Computed values

- monoclinic In(OH)2F·H2O (space group No. 7): r2SCAN+rVV10 net spin moment 0.00 μB/atom
- orthorhombic CoFeCl6 (space group No. 43): r2SCAN+U+rVV10 volume 22.7 Å³/atom
- monoclinic AgFeCrF7 (space group No. 9): r2SCAN+rVV10 energy advantage of parallel spin alignment over the best alternative arrangement -68 meV per magnetic atom
- LuSeF (space group P4/nmm): r2SCAN heat of formation -3.04 eV/atom
- tetragonal Ni2MnGa (space group No. 139): r2SCAN largest atom-resolved magnetic moment 3.62 Bohr magnetons, magnetization 1.15 T, absolute DOS spin polarization at EF 2 %, energy advantage of parallel spin alignment over the best alternative arrangement 32 meV per magnetic atom; vs observed: Ni2MnGa (Heusler, Fm-3m): saturation magnetisation = 0.603 T (290 K); Ni2MnGa (tetragonal martensite): ordered moment = 2.83 μB (for Mn, extrapolated to 0 K by fit, polarised neutron scattering)
- NaAu2 (space group P63/mmc): r2SCAN heat of formation -0.36 eV/atom
- orthorhombic AgPS (space group No. 62): r2SCANh volume 20.8 Å³/atom
- rhombohedral CaSi5P5F2 (space group No. 160): r2SCAN+rVV10 mass density 2.50 g/cm³, decomposition energy ΔEd (compound minus competing phases) 34 meV per atom, atomization energy per atom 4.61 eV/atom
- tetragonal CsSnBr3 (space group No. 140): r2SCAN+rVV10 heat of formation -1.35 eV/atom
- Bi3Sb (space group Pnma): HSE06 calculated E_gap 0.00 eV
- orthorhombic Na4CdS3 (space group No. 44): G₀W₀@r2SCAN minimum direct G0W0 band gap (r2SCAN starting point) 3.85 eV, smallest vertical gap minus band gap by single-shot GW on r2SCAN orbitals 0.00 eV
- orthorhombic Cr3F8 (space group No. 65): r2SCAN+U heat of formation -2.90 eV/atom
- K3Cu2F7 (space group Immm): HSE06 calculated E_gap 3.46 eV
- monoclinic Mn2PtAl2 (space group No. 12): r2SCAN+rVV10 volume 14.1 Å³/atom
- O1-NiO2, (0001) facet: r2SCAN+rVV10 ionisation potential from a semi-local functional 8.47 eV, electron affinity (semilocal DFT) 7.21 eV
- monoclinic PdUO4 (space group No. 14), spin-restricted: r2SCAN volume 13.8 Å³/atom
- tetragonal BaCe3O4Cl4 (space group No. 99): r2SCAN+D3 net spin moment 0.17 μB/atom
- rhombohedral AlVN2 (space group No. 166): r2SCAN mass density 5.09 g/cm³, decomposition energy ΔEd (compound minus competing phases) 190 meV per atom, atomization energy per atom 5.76 eV/atom, N(EF) 0.08 per eV per atom
- hexagonal Mn4Ni3Be3Si2 (space group No. 187): r2SCAN volume 11.3 Å³/atom
- rhombohedral BaCuF4 (space group No. 148): PBE calculated E_gap 0.92 eV
- tetragonal TlBi2O4Br (space group No. 123): r2SCANh calculated direct band gap 3.10 eV, mass density 9.18 g/cm³, decomposition energy ΔEd (compound minus competing phases) -1 meV per atom
- orthorhombic ordered Ga0.25Al0.75N (space group No. 31): HSE06 calculated E_gap 4.97 eV; vs observed: Ga0.25Al0.75N (alloy, wurtzite, P63mc): band gap = 5.25 eV (film, 300 K, deep-UV photoluminescence)
- rhombohedral LiCaH3 (space group No. 167): a fit to the RPA's screening (on r2SCAN's bands) inverse screening length 1.25 Å⁻¹
- MgCdSe2 (space group P3m1): HSEsol calculated direct band gap 2.27 eV, mass density 4.54 g/cm³, decomposition energy ΔEd (compound minus competing phases) 15 meV per atom
- TlSc2F7 (space group Cmmm): r2SCAN+rVV10 volume 14.2 Å³/atom
- orthorhombic BaFe2O2S2 (space group No. 69): r2SCAN net spin moment 0.00 μB/atom
- orthorhombic PbHg2Se2Cl2 (space group No. 24): PBE volume 35.0 Å³/atom
- tetragonal LuYCr2O8 (space group No. 119): r2SCAN+U volume 12.9 Å³/atom
- orthorhombic Ba2Cd3Bi4 (space group No. 64): r2SCAN+rVV10 mass density 8.49 g/cm³, decomposition energy ΔEd (compound minus competing phases) -2 meV per atom, atomization energy per atom 2.67 eV/atom, N(EF) 0.32 per eV per atom
- rhombohedral VCrC2 (space group No. 166): r2SCAN B0 283 GPa
- tetragonal Ir5Cu4Zn (space group No. 85): PBE heat of formation 0.02 eV/atom
- orthorhombic Ca2LaH7 (space group No. 71): r2SCAN heat of formation -0.62 eV/atom